PET-OMAD-S (machine-learned potential) predicts that ordered Ba0.5Ca0.5ZnAg (space group #164) has a bulk modulus B of 41 GPa.

PET-MAD-S 1.6+D3(BJ) (machine-learned potential) predicts that Ca3SeC3 (space group #65) has a bulk modulus B of 59 GPa.

DFT (PBEsol) gives Cs2SnS2O8 (space group R-3m) a bulk modulus B of 29 GPa.

PET-OMAD-S (machine-learned potential) predicts that GaKAsH (space group #156) has a bulk modulus B of 33 GPa.

MACE-MPA-0 (machine-learned potential) gives FeMn2V3 (space group #123) a bulk modulus B of 227 GPa.

DFT (PBEsol) gives Rb3InP2 (space group Ibam) a bulk modulus B of 18 GPa.

DFT (PBEsol) predicts that Cu4ZnAl (space group C2/m) has a bulk modulus B of 146 GPa.

SevenNet-l3i5 (machine-learned potential) predicts that BiLaCa2O6 (space group #148) has a bulk modulus B of 99 GPa.

PET-MAD-S 1.6 (machine-learned potential) predicts that Sr2OPo (space group #129) has a bulk modulus B of 48 GPa.

DFT (r2SCAN) gives perovskite AlTi3C a bulk modulus B of 162 GPa. In experiments on AlTi3C (Pm-3m), the bulk modulus is 140.4 GPa (powder).

SevenNet-l3i5 (machine-learned potential) predicts that Sr2AgAuNi2Si4 (space group C222) has a bulk modulus B of 84 GPa.

WC gives Mg2PbGeAs4 (space group I-4) a bulk modulus B of 50 GPa.

GFN1-xTB (tight binding) gives ordered GaP0.2As0.8 (space group #44) a bulk modulus B of 59 GPa.

hybrid DFT (HSE06) predicts that Ba2SrCd2 (space group P-3m1) has a bulk modulus B of 14 GPa.

PET-OMat-S (machine-learned potential) predicts that RhKS2 (space group #164) has a bulk modulus B of 66 GPa.

DFT (PBEsol) gives PbSnCa4Te6 (space group #12) a bulk modulus B of 42 GPa.

SevenNet-0 (machine-learned potential) predicts that Sc4SrBa2O9 (space group #166) has a bulk modulus B of 120 GPa.

DFT (PBEsol) gives RhCsFrF5 (space group #47) a bulk modulus B of 25 GPa.

rVV10 predicts that Au2SiTe3 (space group #36) has a bulk modulus B of 22 GPa.

HSEsol gives AlZnSiN3 (space group #4) a bulk modulus B of 220 GPa.

PET-OMat-S (machine-learned potential) predicts that In3Zn3La3Eu2Ca (space group #44) has a bulk modulus B of 38 GPa.

DFT (PBEsol) predicts that Sc3Pt2In (space group P4/mmm) has a bulk modulus B of 90 GPa.

Stillinger-Weber (force field) predicts that ordered Cd0.25Hg0.25Zn0.5Se (space group #111) has a bulk modulus B of 59 GPa.

MACE-MPA-0 (machine-learned potential) gives Ni2RhSc3 (space group #123) a bulk modulus B of 115 GPa.

PET-OMAD-S (machine-learned potential) gives AlTa3B8 (space group #191) a bulk modulus B of 235 GPa.

DFT (r2SCAN) gives ordered GaP0.25As0.75 (space group #115) a bulk modulus B of 77 GPa.

PET-MAD-S 1.6 (machine-learned potential) gives TiRh4 (space group I4/m) a bulk modulus B of 211 GPa.

hybrid DFT (HSE06) gives Au4Nb (space group #87) a bulk modulus B of 175 GPa.

DFT (r2SCAN) gives FeV2 (space group #63) a bulk modulus B of 237 GPa.

PET-OMAD-S (machine-learned potential) gives TaZrSi (space group #139) a bulk modulus B of 150 GPa.

hybrid DFT (HSE06) gives RbTlSe (space group R3m) a bulk modulus B of 13 GPa.

PET-OMat-S (machine-learned potential) gives ordered Hf2In0.5Al0.5 (space group #187) a bulk modulus B of 106 GPa.